Calculated properties

| Formula | Space group | System | Functional | Computed band gap [eV] | observed |
|---|---|---|---|---|---|
| In3GaP4 | P-43m | - | HSE06 | 1.47 | In0.75Ga0.25P (P63mc): band gap 1.6 eV (nanostructure, 10 K, photoluminescence assigned to band-to-band emission) |
| Mo2VReS8 | Pmm2, orthorhombic | +1.2% biaxial strain in the (010) plane | PBE+D3(BJ) | 0.00 | - |
| Ge3Si | P3m1, trigonal | - | PBE0 | 1.58 | - |
| CaVAsO6 | Cm, monoclinic | - | PBEsol+U | 2.47 | - |